Computed values

## TlYb2AsTe4 (Cmm2)
r2SCAN results
net magnetic moment: 0.00 μB per atom

## orthorhombic perovskite YbCrO3
a study of an altermagnet's splitting in HSE06 (with r²SCAN+U's k-mesh correction) results
mean altermagnetic splitting in HSE06: 0.018 eV

## Hg3Al2Br8 (P-1)
r²SCAN+D4 results
formation energy: -0.94 eV per atom

## TlBiSe2 (R-3m)
r²SCAN+rVV10 results
computed band gap: 0.78 eV

## NaCdCrF5 (Pmmm)
r²SCAN+U results
volume: 18.1 Å³ per atom

## α-Al4SiC4
r2SCAN results
net magnetic moment: 0.00 μB per atom

## lithium thallium sulfide (LiTlS2) (Pna21)
r2SCAN results
density: 4.79 g/cm³
energy above competing phases: -23 meV/atom
cohesive energy: 3.15 eV/atom

## CaMnH3 (Pm-3m)
r2SCAN results
net magnetic moment: 0.66 μB per atom

## Sc-Co-Rh-Ga compound ScCoRhGa4 (P4/mmm)
r2SCAN results
computed band gap: 0.00 eV

## Y-Zn compound YZn2 (P6/mmm)
r2SCAN results
formation energy: -0.44 eV per atom
expt.: YZn2 (Imma): formation enthalpy -143.8 kJ/mol (powder, 298 K, zinc vapour pressure by dew point)

## V2O2(OH)3 (Cm)
r²SCAN+rVV10 results
formation energy: -1.98 eV per atom

## half-Heusler TiCoSb (F-43m)
r2SCAN results
density: 7.57 g/cm³
energy above competing phases: -280 meV/atom
cohesive energy: 4.64 eV/atom